{"compound": "Os2SrP2", "space_group": "I4/mmm", "method": "DFT-r2SCAN", "highest zone-centre vibrational wavenumber excluding the longitudinal-optical (LO) shift [cm⁻¹]": 407, "minimum optical vibrational frequency [cm⁻¹]": 85, "root-mean-square vibrational frequency [cm⁻¹]": 243}
{"compound": "TlSbF6", "space_group": "R-3", "method": "r2SCAN+rVV10", "highest zone-centre vibrational wavenumber excluding the longitudinal-optical (LO) shift [cm⁻¹]": 631, "frequency of the most intense Raman mode in the 120–400 cm⁻¹ range [cm⁻¹]": 284, "absolute Raman efficiency of the dominant line in the 120–400 cm⁻¹ window [10⁻⁹ per cm and steradian]": 26.3, "total Raman efficiency S_tot in the 120–400 cm⁻¹ window without LO lines [10⁻⁹ per cm and steradian]": 49.0, "peak area of the strongest Raman mode in the 120–400 cm⁻¹ region normalized to the area of the entire spectrum [%]": 10}
{"compound": "Ti3NiH4", "space_group": "P4/mmm", "method": "DFT-r2SCAN", "highest zone-centre vibrational wavenumber excluding the longitudinal-optical (LO) shift [cm⁻¹]": 1380, "minimum optical vibrational frequency [cm⁻¹]": 134, "frequency ω for in-phase motion of hydrogen and its periodic copies [cm⁻¹]": 1254}
{"compound": "TiBaO3", "space_group": "Cmc2_1", "method": "DFT-r2SCAN", "highest zone-centre vibrational wavenumber excluding the longitudinal-optical (LO) shift [cm⁻¹]": 748, "frequency of the most intense Raman mode in the 120–400 cm⁻¹ range [cm⁻¹]": 233, "absolute Raman efficiency of the dominant line in the 120–400 cm⁻¹ window [10⁻⁹ per cm and steradian]": 1293.6, "total Raman efficiency S_tot in the 120–400 cm⁻¹ window without LO lines [10⁻⁹ per cm and steradian]": 6492.1, "area of the strongest Raman peak at 120–400 cm⁻¹ normalized to the total area above 50 cm⁻¹ (LO phonons omitted) [%]": 16, "measured": "TiBaO3 (P4mm): highest zone-centre phonon = 515 cm⁻¹ (single crystal, Raman)"}
{"compound": "yavapaiite-type BaSnP2O8", "method": "DFT-r2SCAN", "highest zone-centre vibrational wavenumber excluding the longitudinal-optical (LO) shift [cm⁻¹]": 1187, "frequency of the most intense Raman mode in the 120–400 cm⁻¹ range [cm⁻¹]": 359, "absolute Raman efficiency of the dominant line in the 120–400 cm⁻¹ window [10⁻⁹ per cm and steradian]": 91.4, "total Raman efficiency S_tot in the 120–400 cm⁻¹ window without LO lines [10⁻⁹ per cm and steradian]": 119.8, "peak area of the strongest Raman mode in the 120–400 cm⁻¹ region normalized to the area of the entire spectrum [%]": 43}
{"compound": "VBiPb2O6", "space_group": "Cmc2_1", "method": "DFT-r2SCAN", "highest zone-centre vibrational wavenumber excluding the longitudinal-optical (LO) shift [cm⁻¹]": 850, "frequency of the most intense Raman mode in the 700–1400 cm⁻¹ range [cm⁻¹]": 850, "absolute Raman efficiency of the dominant line in the 700–1400 cm⁻¹ window [10⁻⁹ per cm and steradian]": 423.7, "total Raman efficiency S_tot in the 700–1400 cm⁻¹ window without LO lines [10⁻⁹ per cm and steradian]": 583.6, "peak area of the strongest Raman mode in the 700–1400 cm⁻¹ region normalized to the area of the entire spectrum [%]": 14}
{"compound": "Co2BeO4", "space_group": "Fd-3m", "method": "r2SCAN+U", "highest zone-centre vibrational wavenumber excluding the longitudinal-optical (LO) shift [cm⁻¹]": 719, "position of the strongest IR band [cm⁻¹]": 633, "fraction of the total IR intensity in the strongest line [%]": 58, "integrated intensity of the strongest infrared band [km/mol per formula unit]": 2545, "total integrated infrared absorption intensity per unit volume [km/mol per Å³]": 78.19}
{"compound": "CsPS2F2", "space_group": "Amm2", "method": "r2SCAN+rVV10", "highest zone-centre vibrational wavenumber excluding the longitudinal-optical (LO) shift [cm⁻¹]": 828, "frequency of the most intense Raman mode in the 120–400 cm⁻¹ range [cm⁻¹]": 233, "absolute Raman efficiency of the dominant line in the 120–400 cm⁻¹ window [10⁻⁹ per cm and steradian]": 83.0, "total Raman efficiency S_tot in the 120–400 cm⁻¹ window without LO lines [10⁻⁹ per cm and steradian]": 178.0, "peak area of the strongest Raman mode in the 120–400 cm⁻¹ region normalized to the area of the entire spectrum [%]": 13}